First-principles data

formula	space group	system	functional	remark	V/N [Å^3/atom]	expt.
SbGa3N2As2	#156	-	LAK	doubtful: this method may have relaxed the cell to another structure than the given one	18.8	-
BaCaO4	Cmmm	-	WC	-	14.3	-
Ba2Ir2CoRhB4	#21	-	PBEsol	doubtful: it relaxed to a cell whose proportions differ from the given one's by over 8%	16.6	-
ordered Sn0.375Si0.625	#160	under 2 GPa	HSEsol	-	24.1	-
Ag2CuAl3	#65	-	HSE12s	-	15.9	-
Ga2Al2N3As	#156	(0001) in-plane biaxial strain of +2%	rMS-RPBEl	-	13.8	-
BaCu4As2	Cmmm	at 20 GPa	HSE06	-	15.3	BaCu4As2 (R-3m) at ambient pressure: volume = 18.09 Å³/atom (diffraction)
ordered Zn0.5Cd0.5S0.5Se0.5	#8	(001) in-plane biaxial strain of +1%	BLYP+D3(BJ)	-	24.4	-
Hg6ZnS2Se5	#160	-	PET-OMAD-S (machine-learned potential)	-	26.8	-
YHfP2	#12	-	PBEsol	-	19.4	-
Au4Si	#121	under uniaxial strain of -1.5% in the [110] direction	PBEsol	-	17.5	-
ZrPd2Si2	#139	-	PET-OMAD-S (machine-learned potential)	-	15.5	-
Ca2La4Sn2CN	#139	-	PET-MAD-S 1.6 (machine-learned potential)	-	26.2	-
K3Co2BiO6	#12	-	r2SCAN	not the ground state	13.6	-
MgLaCu2Al	#119	-	optB88-vdW	-	19.9	-
CdHgS2	P-4m2	1 + 1 superlattice	PBEsol	-	25.0	-
GaAlBP3	#156	under 8 GPa	MS1	-	16.3	-
stannite Cu2ZnGeSe4	-	-	LDA	-	20.7	volume = 21.73 Å³/atom (diffraction)
LaAg2Al2	#139	(110) in-plane biaxial strain of +0.75%	r²SCAN+SOC	-	21.6	-
TiTaWCu	#216	-	PET-MAD-S 1.6 (machine-learned potential)	-	15.4	-
fergusonite LaNbO4	-	under uniaxial strain of +1.6% in the [001] direction	r2SCAN	-	14.1	unstrained LaNbO4 (C2/c): volume = 13.95 Å³/atom (diffraction)
Ti2V2Au	I4/mmm	-	HSE06	-	15.2	-
CaTiN2	#166	-	r2SCAN	-	11.6	CaTiN2 (Pmmn): volume = 13.41 Å³/atom (293 K, diffraction)
Ta3Si2	#127	-	r²SCAN+D3(BJ)	-	15.4	-